At the DFT-HSE06 level, Cd3Hg2ZnSe6 in Pm, monoclinic shows a calculated widest gap near the Fermi level of 0.912 eV and a calculated gap between filled and empty levels of 0.912 eV. According to DFT-HSE06, nitrogen-site oxygen (O_N) (1-fold site) in lithium azide in R-3m, rhombohedral (1 of 24 replaced) (remark: doubtful: the cell's symmetry or starting geometry may have kept it from a lower structure) has a calculated widest gap near the Fermi level of 3.160 eV, a calculated gap between filled and empty levels of 0.980 eV and a largest spin moment on one atom of 0.376 μB. At the PBEsol0 level, a neutral Fe-on-Rh antisite in Ca3RhFeO6 in R-3c (44-atom cell) shows a calculated widest gap near the Fermi level of 3.215 eV, a calculated gap between filled and empty levels of 3.215 eV, a net spin moment of the cell of 25 μB and a largest spin moment on one atom of 4.096 μB. At the HLE17 level, oxygen-site chlorine (Cl_O) (site 3 of 4) in ordered Mg0.5Zn0.5O in Cmmm, orthorhombic (1 of 12 replaced) shows a calculated widest gap near the Fermi level of 2.662 eV and a calculated gap between filled and empty levels of 0.000 eV. When Mg0.5Zn0.5O (alloy) is measured, the band gap is 4.5 eV (film, metastable solid solution). At the HISS+SOC level, MgAg2GeS4 in Pmn21, orthorhombic shows a calculated widest gap near the Fermi level of 2.727 eV and a calculated gap between filled and empty levels of 2.727 eV. According to r2SCANh, Na3AuO2 in P42/mnm, tetragonal has a calculated widest gap near the Fermi level of 2.798 eV and a calculated gap between filled and empty levels of 2.798 eV. At the DFT-HSE06 level, a neutral mercury monovacancy (V_Hg) (site 1 of 3) in CdHg3ZnTe5 in Cm, monoclinic (calculated in a cell of 30 atoms) (remark: doubtful: the run may have ended in a false, metastable or unconverged electronic or spin state) shows a calculated widest gap near the Fermi level of 0.627 eV and a calculated gap between filled and empty levels of 0.000 eV. At the M06-SX level, Ga2AlPSb2 in P1, triclinic shows a calculated widest gap near the Fermi level of 0.968 eV and a calculated gap between filled and empty levels of 0.968 eV. At the DFT-HSE06 level, cadmium-site germanium (Ge_Cd) in wurtz-stannite Cu2CdSiS4 (1 of 4 replaced) shows a calculated widest gap near the Fermi level of 2.447 eV and a calculated gap between filled and empty levels of 2.447 eV. In the lab, undoped Cu2CdSiS4 (wurtz-stannite, Pmn21) shows a band gap of 2.45 eV (300 K, indirect). At the revPBE0 level, H substituting for O (site 2 of 2) in MgTa2O6 in P42/mnm (1 in 24) (remark: doubtful: the cell isn't fully relaxed) shows a calculated widest gap near the Fermi level of 4.335 eV, a net spin moment of the cell of 1 μB and a largest spin moment on one atom of 0.202 μB. When MgTa2O6 (P42/mnm) is measured, the optical gap is 4.28 eV (at an unstated temperature, from the absorption edge in transmission, on a single crystal). At the DSH level, Be3HgZn2Te6 in P3m1 shows a calculated widest gap near the Fermi level of 1.746 eV and a calculated gap between filled and empty levels of 1.746 eV. According to GW (G0W0 from r2SCAN), selenium-site tellurium (Te_Se) in W3MoS6Se2 in Imm2, orthorhombic (1 of 4 replaced) has a calculated widest gap near the Fermi level of 1.175 eV and a calculated gap between filled and empty levels of 1.175 eV. At the MN15 level, tellurium-site sulfur (S_Te) (next to 3 Sb) in BiSb3Te3 in C2/m, monoclinic (1 of 18 replaced) (remark: doubtful) shows a calculated widest gap near the Fermi level of 0.818 eV and a calculated gap between filled and empty levels of 0.818 eV. According to DFT-r2SCAN, a neutral Zn vacancy (site 2 of 4) in Zn7SSe6 in Imm2 (28-atom cell) has a calculated widest gap near the Fermi level of 1.748 eV and a calculated gap between filled and empty levels of 0.000 eV. At the HSE12 level, KICl2 in C2/c shows a calculated widest gap near the Fermi level of 3.878 eV and a calculated gap between filled and empty levels of 3.878 eV. According to sX-LDA, a neutral arsenic-on-phosphorus antisite defect (As_P) in InAl3P2As2 in P-4m2, tetragonal (calculated in a cell of 32 atoms) has a calculated widest gap near the Fermi level of 1.617 eV and a calculated gap between filled and empty levels of 1.617 eV. At the DFT-HSE06 level, Pb substituting for In in InAl5P2As4 in Pm (1 in 4) shows a calculated widest gap near the Fermi level of 1.207 eV and a calculated gap between filled and empty levels of 0.000 eV. According to DFT-PBEsol, tantalum-site lutetium (Lu_Ta) in wolframite-type scandium tantalate in P2/c, monoclinic (1 of 4 replaced) has a calculated widest gap near the Fermi level of 3.896 eV and a calculated gap between filled and empty levels of 0.000 eV. According to RS-DDH, bismuth-site titanium (Ti_Bi) in GeBi2Se4 in R-3m, rhombohedral (1 of 8 replaced) has a calculated widest gap near the Fermi level of 0.364 eV, a calculated gap between filled and empty levels of 0.233 eV, a net spin moment of the cell of 1 μB and a largest spin moment on one atom of 0.887 μB. According to mBJ, phosphorus-site arsenic (As_P) in SnP2O6F2 in P-3, trigonal (1 of 6 replaced) has a calculated widest gap near the Fermi level of 6.499 eV and a calculated gap between filled and empty levels of 6.499 eV. At the DFT-HSE06 level, In substituting for Mg in Mg2TeO5 in C2/c (8.33% In) shows a calculated widest gap near the Fermi level of 3.681 eV and a calculated gap between filled and empty levels of 0.000 eV. According to r2SCAN+D3(BJ)-ATM, Hf2GeSiO8 in Cmmm has a calculated widest gap near the Fermi level of 2.258 eV and a calculated gap between filled and empty levels of 2.258 eV. According to SCAN+rVV10, gallium-site germanium (Ge_Ga) (6-fold site) in gallium oxide in P63/mmc, hexagonal (1 of 16 replaced) has a calculated widest gap near the Fermi level of 2.369 eV and a calculated gap between filled and empty levels of 0.000 eV. Measurements on undoped Ga2O3 (β, monoclinic) find a band gap of 4.8 eV (approximate). At the PBEsol+U level, iron-site silver (Ag_Fe) in LiLa2FeO6 in R-3, rhombohedral (1 of 4 replaced) (remark: not the ground state) shows a calculated widest gap near the Fermi level of 1.275 eV and a calculated gap between filled and empty levels of 1.275 eV.